First-principles data

## TiHfCN in P4/mmm, (110) surface, 8.9 Å film
GGA-PBE results
work function Φ: 3.2 eV

## InGa2N3 in Cm, #8
PBE0@PBE results
calculated band gap: 2.3 eV

## YSc2InN4 in P2/m, #10
HSEsol results
calculated widest band gap in the vicinity of the Fermi level: 1.786 eV
calculated electronic gap between occupied and empty levels: 1.786 eV

## In3Ga2AsSb4 in R3m, #160
PET-OMAD-S (machine-learned potential) results
elastic stiffness c44: 19.55 GPa
ν_VRH: 0.289
empirically estimated Vickers hardness: 3.258 GPa

## NaLiC2 in C2, neutral C vacancy (site 3 of 3), 24-atom cell
PBE0@PBE results
calculated electronic gap between occupied and empty levels: 2.564 eV
total spin magnetic moment of the cell: 2 μB
highest spin magnetic moment among all atomic sites: 0.471 μB

## NbWSe4 in P-6m2, neutral Se vacancy (next to 3 Nb), 24-atom cell
GFN1-xTB (tight binding) results
remark: doubtful: it relaxed to a cell whose proportions differ from the given one's by over 8%
density of electronic states g(E) within roughly 0.4 eV on either side of the Fermi level: 0.473 states/eV per atom

## SrSi2 in P4132, Ba substituting for Sr, 1 in 16
r2SCAN meta-GGA results
substitutional energy: 0.0 eV

## ordered CdTe0.5S0.5 in P-4m2, #115
PBEsol+D3(BJ) results
remark: doubtful: it includes the strain energy of another functional's geometry
ΔE_mix vs. F-43m CdS and F-43m CdTe: 36.70 meV/atom

## CdGeN2 in R3m
GGA-PBE results
density of electronic states g(E) within roughly 0.2 eV on either side of the Fermi level: 0.128 states/eV per atom

## 1T-platinum diselenide in P-3m1, #164, 2D slab, 2 layers
DFT-LDA results
remark: doubtful: the gap is so narrow that the bands may be crossed or inverted
calculated smallest valence-to-conduction band gap at the same k-point: 0.727 eV

## Cd2ZnS3 in P3m1, #156
Stillinger-Weber (force field) results
cell volume per atom: 23 A^3/atom

## RhO2 in P42/mnm, (100) surface, 11.2 Å film
DFT-LDA results
density of electronic states g(E) within roughly 0.2 eV on either side of the Fermi level: 0.833 states/eV per atom

## TaWS2Se2 in P-6m2, #187, neutral selenium interstitial, 24-atom cell
PBE+D3(BJ) results
maximum change in position of a host atom: 1.228 angstrom

## ordered Mg0.75Zn0.25S in Cm, #8
r2SCAN meta-GGA results
average distance d_avg from S to the 4 nearest atoms: 2.421 angstrom

## SnPtSe4, 2D slab
PBE0@PBE results
ionization potential (IP): 6.3 eV

## InGaAl2P3As in Cm, #8
GGA-PBE results
calculated band gap: 1.1 eV

## ordered Al0.25Ga0.75H3 in R-3m, #166
GGA-PBE results
bulk modulus B: 32 GPa

## Be3ZnSTeSe2 in Cm
GGA-PBE results
hole effective mass (harmonic mean over directions): 0.357 m_e
G_H: 42.50 GPa
VRH Young's modulus: 105.4 GPa
highest Γ-point phonon frequency of the simulation cell: 561.9 cm-1
ΔE_mix vs. R3m Be3ZnSSe3 and R3m Be3ZnSTe3: 20.84 meV/atom

## Sc2InY2N5 in Immm, #71, (010) slab, 7.0 Å film
GGA-PBEsol results
E_surf: 1.1 J m-2

## ordered In0.5Ga0.5N in I-42d, #122, neutral interstitial krypton atom, 32-atom cell
GGA-PBEsol results
calculated widest band gap in the vicinity of the Fermi level: 0.239 eV
calculated electronic gap between occupied and empty levels: 0.000 eV
observed: In0.5Ga0.5N (alloy, wurtzite, P63mc): band gap = 1.75 eV (film, 295 K, optical absorption)

## ordered Sc0.75In0.25N in R-3m, #166, (11-20) slab, 6.5 Å film
DFT-LDA results
calculated band gap: 0.9 eV

## NiZnInBi in P3m1, (11-20) surface, 6.4 Å film
GGA-PBEsol results
work function Φ: 4.4 eV

## TaWS2Te2 in Cm, #8, 2D slab, 2 layers
r2SCAN+D3(BJ) results
density of electronic states g(E) within roughly 0.2 eV on either side of the Fermi level: 0.551 states/eV per atom

## InAl2P3 in Cm, Cd substituting for In, 1 in 6
GGA-PBE results
substitutional energy: 1.1 eV